First-principles data

Crystal; Symmetry; System; Theory; Remark; Result; experiment
monoclinic ZrLi2O3; C2/c, #15; -; GGA-PBE; -; volume per atom 10.4 A^3/atom; -
R8 Si; R-3; +1% biaxial strain in the (0001) plane; GGA-PBEsol; -; volume per atom 18.0 A^3/atom; unstrained Si (Fd-3m): volume = 20.02 Å³/atom (298 K, diffraction)
Ta2CaO6; P42/mnm, #136; (100) plane strained biaxially by +0.8%; GGA-PBE; -; "strain energy 1.276 meV atom⁻¹; average of the two in-plane principal stresses (tension taken as positive) 2.172 GPa"; -
cubic TiBaO3; -; +2% axial strain along [111] at fixed cross-section; GGA-PBEsol; -; "strain energy 5.129 meV atom⁻¹; uniaxial stress (tension positive) 6.608 GPa"; -
EuZnGe; Immm; -; GGA-PBEsol; -; "a 4.254 Å; b-axis lattice constant 7.436 Å; c lattice constant 8.100 Å; crystal density 7.516 g/cm³; avg. NN distance rNN 2.698 Å"; -
Fe2AsI; -; 2D sheet, uniaxially strained in-plane by +1%, normal to a shortest lattice vector, remaining dimensions unchanged; GGA-PBE; doubtful; electron work function 5.16 eV; -
Cu2SbI; P3m1, #156; -; PBE+D3(BJ); -; N(E) within ~0.4 eV of EF 0.302 states/eV per atom; -
LiNa2F3; P-3m1, #164; (0001) plane strained biaxially by +2%; PET-OMAD-S (machine-learned potential); -; lowest zone-center optical phonon frequency (negative if imaginary) 90.40 1/cm; -